Compound & Space group & System & Method & Result & observed \\
\hline
In2Rh & Fm-3m, No. 225 & on the lattice of AuIn2 & LDA & lowest optical phonon at the zone centre (negative if imaginary) 117.2 cm⁻¹ & - \\
SnCu4GeS6 & Cm, No. 8 & - & PBEsol & lowest optical phonon at the zone centre (negative if imaginary) 59.30 cm⁻¹ & - \\
ScGaO3 & R32 & - & r²SCAN & lowest optical phonon at the zone centre (negative if imaginary) 174.7 cm⁻¹; mean lattice thermal conductivity at 300 K 7.853 W/(m K); lattice thermal conductivity across the c axis at 300 K 7.996 W/(m K); lattice thermal conductivity along the c axis at 300 K 7.565 W/(m K); mean lattice thermal conductivity at 300 K with a single isotope of each element 7.875 W/(m K) & - \\
BaZnS2O8 & R-3 & - & r²SCAN & lowest optical phonon at the zone centre (negative if imaginary) 92.50 cm⁻¹; mean electronic relative permittivity 2.825; long-wavelength refractive index (mean over directions) 1.681; birefringence (extraordinary less ordinary index) -0.025 & - \\
silver bismuth tungstate & P-1, No. 2 & - & PET-MAD-S 1.6+D3(BJ) (machine-learned potential) & lowest optical phonon at the zone centre (negative if imaginary) -40.06 cm⁻¹ & - \\
YHfZr2 & P4/mmm & - & PET-OMat-S (machine-learned potential) & lowest optical phonon at the zone centre (negative if imaginary) 69.11 cm⁻¹ & - \\
SnHgSr & P63mc, No. 186 & +1% uniaxial strain along [0001] & HSE06 & lowest optical phonon at the zone centre (negative if imaginary) 45.62 cm⁻¹ & - \\
CdSe & R3m & -1% uniaxial strain along [1-100] & Stillinger-Weber (force field) & lowest optical phonon at the zone centre (negative if imaginary) 40.99 cm⁻¹ & - \\
cinnabar (mercury sulfide) & - & +2.25% shear strain between [0001] and [1-100] & LDA & lowest optical phonon at the zone centre (negative if imaginary) 31.18 cm⁻¹ & - \\
InSrNaF6 & P312, No. 149 & on the lattice of NaSrGaF6 & PBEsol & lowest optical phonon at the zone centre (negative if imaginary) 20.16 cm⁻¹ & - \\
PbCuSc & F-43m, No. 216 & on the lattice of ScAuPb & r²SCAN & lowest optical phonon at the zone centre (negative if imaginary) 124.8 cm⁻¹ & - \\
Cu3Au-type Pt3Mn & - & -1% biaxial strain in the (111) plane & r²SCAN & lowest optical phonon at the zone centre (negative if imaginary) 120.0 cm⁻¹ & - \\
NiYB2 & Amm2, No. 38 & on the lattice of YNiC2 & PBEsol & lowest optical phonon at the zone centre (negative if imaginary) 164.7 cm⁻¹ & - \\
Rh3Pt & Pm-3m, No. 221 & - & r²SCAN & lowest optical phonon at the zone centre (negative if imaginary) 158.3 cm⁻¹; electron-phonon coupling constant λ 0.437; electrons' mean free path at 300 K 6.258 nm & - \\
D022 vanadium trialuminide & - & - & optB88-vdW & lowest optical phonon at the zone centre (negative if imaginary) 201.0 cm⁻¹ & - \\
anatase titanium dioxide & - & - & PBEsol & lowest optical phonon at the zone centre (negative if imaginary) 134.6 cm⁻¹; mean lattice thermal conductivity at 300 K 9.731 W/(m K); lattice thermal conductivity across the c axis at 300 K 11.82 W/(m K); mean lattice thermal conductivity at 300 K with a single isotope of each element 9.761 W/(m K) & TiO2 (I41/amd): thermal conductivity 13.9 W/(m K) (film, 345 nm, in the basal plane, 295 K, beam-offset time-domain thermoreflectance); TiO2 (anatase, I41/amd): thermal conductivity 5.7 W/(m K) (300 nm polycrystalline sputtered film, through-thickness, electrical conductivity below 3 S/m, pulsed light heating thermoreflectance) \\